Calculated properties

With AM05, we obtain for rock-salt ScN [Fm-3m] (+2% biaxial strain in the (001) plane) (remark: without LO-TO splitting) a highest Γ-point phonon frequency of 338 1/cm. In the lab, ScN (Fm-3m) shows a highest zone-centre phonon of 340.7 cm⁻¹ (film, spectroscopic ellipsometry).

With PBE, we obtain for europium(II) carbonate (EuCO₃) [R3m, rhombohedral] (remark: without LO-TO splitting) a highest Γ-point phonon frequency of 1387 1/cm.

Calculations on Au2GeP2 [Cmcm] with r²SCAN (remark: without LO-TO splitting) yield a highest Γ-point phonon frequency of 564 1/cm.

Calculations on Mg1 Zr1 [Pm3̄m, cubic] with PBEsol (remark: without LO-TO splitting) yield a highest Γ-point phonon frequency of 270 1/cm.

With PBEsol+D3(BJ), we obtain for a 2D form of ordered AlTe₀.₅Se₀.₅ (remark: without LO-TO splitting) a highest Γ-point phonon frequency of 453 1/cm.

Calculations on B2 C2 In1 Li1 [P3̄m1, trigonal] with PET-OMat-S (machine-learned potential) (remark: without LO-TO splitting) yield a highest Γ-point phonon frequency of 944 1/cm.

With PET-OMat-S (machine-learned potential), we obtain for Co1 Si8 Ti3 [Pm3̄m, cubic] (remark: without LO-TO splitting) a highest Γ-point phonon frequency of 406 1/cm.

Calculations on Cd1 Pb3 Se3 Te1 [Cm, monoclinic] (keeping the Pb₃GeTeSe₃ lattice) with PBE (remark: without LO-TO splitting) yield a highest Γ-point phonon frequency of 147 1/cm.